Computed values

* TaSiAs [P4/nmm], (100) surface, 7.0 Å film: DFT (PBE) work function 4.48 eV
* monoclinic ReCoSi2 [P21]: MACE-MPA-0 (machine-learned potential) mean atomic volume 12.4 A^3/atom
* platinum silicide, (010) film, thickness ≈ 7 Å, Pd substituted for the outermost Pt: DFT (PBEsol) work function 4.81 eV
* B2 CoFe [Pm-3m], (110) surface, 12.1 Å film: DFT (PBE) work function 4.88 eV
* orthorhombic MgZnO2 (100) surface [Pmn21], film 4.9 angstroms in thickness: DFT (PBEsol) valence band maximum below the vacuum level 5.69 eV
* tetragonal selenium monosulfide [P4/mmm]: DFT-LDA average DOS within approximately ±0.4 eV of the Fermi level 0.488 states/eV per atom
* tetragonal GeSi9 [I-4m2], neutral Ge on the Si site (site 4 of 5), cell size N_atoms = 50: DFT (PBEsol) theoretical widest band gap in the vicinity of the Fermi level 0.390 eV, theoretical occupied-unoccupied gap 0.390 eV
* monoclinic Sn3Ge3SeS2Te3 (010) surface [Cm], film 6.2 angstroms in thickness: DFT (PBEsol) EA 4.08 eV
* NaCl-type strontium selenide (110) surface, film 13.2 angstroms in thickness: LAK EA 2.00 eV; vs lab value: SrSe (Fm-3m): electron affinity = 1.77 eV (temperature dependence of conductivity and thermionic emission)
* anatase-type SnO2 [I41/amd]: DFT (PBE) a-axis length 4.056 angstrom, length of lattice vector c 10.38 angstrom, mass density 5.863 g/cc, mean nearest-neighbour distance 2.087 angstrom, shortest interatomic distance 2.087 angstrom; vs lab value: SnO2 (cassiterite, P42/mnm): density = 6.95 g/cm³ (single crystal)
* orthorhombic PdSn4 (001) surface [Ccce], film 9.8 angstroms in thickness: revPBE surface energy γ 0.57 J/m2
* orthorhombic Zn3SO2 (110) surface [Cmc21], film 5.2 angstroms in thickness: PW91 EA 4.36 eV
* trigonal TaNbN2 [P3m1], Ta-site Mo (site 3 of 3), 16.7% Mo substitution: LAK average DOS within approximately ±0.4 eV of the Fermi level 0.214 states/eV per atom
* BiIr2NbS8, neutral vacant Ir site (site 2 of 2) in a sheet, cell size N_atoms = 36: PBE0 theoretical widest band gap in the vicinity of the Fermi level 1.529 eV, theoretical occupied-unoccupied gap 1.529 eV, total magnetic moment per cell 1 μ_B, max. atomic spin moment ms 0.328 μ_B
* tetragonal germanium diselenide (110) surface [I-42d], film 12.8 angstroms in thickness: DFT-LDA valence band maximum below the vacuum level 6.30 eV
* monoclinic AlNbAs2Br2 [Pm], sheet, layer count 2: optB88-vdW (remark: doubtful) EA 5.34 eV
* rhombohedral germanium telluride (11-20) surface, film 8.3 angstroms in thickness: DFT (PBEsol) surface energy γ 0.32 J/m2
* ZrMoTe8 [P422]: DFT (PBEsol) average DOS within approximately ±0.2 eV of the Fermi level 0.282 states/eV per atom
* TiCuAl [P3m1], (11-20) surface, 5.6 Å film: EAM (force field) surface energy γ 1.42 J/m2
* Bi2Sb2SeSTe4, neutral vacant Te site (site 2 of 4) in a sheet, cell size N_atoms = 20: r2SCAN+D3(BJ) (remark: doubtful) work function 5.07 eV
* corundum-type In2O3 [R-3c], (0001) surface, 4.8 Å film: HSE06@PBE theoretical bandgap 2.66 eV; vs lab value: bulk In2O3 (corundum (α), R-3c): optical gap = 3.7 eV
* GaAlAsSb [P3m1], (11-20) surface, 4.2 Å film: DFT (PBE) surface energy γ 0.37 J/m2
* Sb2SeTe2, sheet: DFT (PBEsol) (remark: doubtful) valence band maximum below the vacuum level 5.06 eV
* Mg3Li2Au [P-3m1]: MACE-MPA-0 (machine-learned potential) polycrystalline shear modulus in the Voigt-Reuss-Hill approximation 24.71 GPa, modulus of elasticity (Hill average) 61.91 GPa, highest phonon frequency at q = 0 for the cell used in the calculation 350.7 cm^-1, MgAu–MgLi mixing energy (Pm-3m endmembers as reference) -77.01 meV/atom, Hill-averaged Poisson ratio 0.253, longitudinal acoustic velocity (polycrystalline average) 4.158 km/s
* Ag3Br2I [I4/mmm], (110) surface, 8.7 Å film: DFT (PBEsol) mean nearest-neighbour distance 2.808 angstrom, distance between the top and bottom atomic planes of the slab 6.382 angstrom, shortest interatomic distance 2.761 angstrom
* m-zirconium dioxide (010) surface, film 5.2 angstroms in thickness: DFT (PBE) (remark: doubtful: it includes the strain energy of another functional's geometry) surface energy γ 2.23 J/m2; vs lab value: ZrO2 (monoclinic, P21/c): mean surface energy = 1.9 J/m² (surface enthalpy, derived from experimental data)
* trigonal GaAlN2 [P3m1]: DFT (PBEsol) static dielectric constant κ 9.5
* orthorhombic tantala (010) surface [Cmmm], film 6.5 angstroms in thickness: HSE06@PBE valence band maximum below the vacuum level 6.82 eV
* Mo2S3Te [P1]: HSE06@PBE theoretical widest band gap in the vicinity of the Fermi level 1.110 eV, theoretical occupied-unoccupied gap 1.110 eV
* trigonal hafnium ditelluride [P-3m1], neutral vacant Te site, cell size N_atoms = 27: PBE+D3(BJ) mean outward NN displacement Δr around the defect 0.280 angstrom, largest atomic shift in the host crystal 0.284 angstrom
* trigonal NbWS3Te [P3m1], neutral vacant W site, biaxial ε∥ = +0.8%, (0001) plane in the ordered lattice's basis, cell size 24 atoms, μi at pure-element values: rev-vdW-DF2 formation energy 3.05 eV
* monoclinic Sn2Si3Ge5 [C2]: GFN1-xTB (tight binding) mean atomic volume 24.7 A^3/atom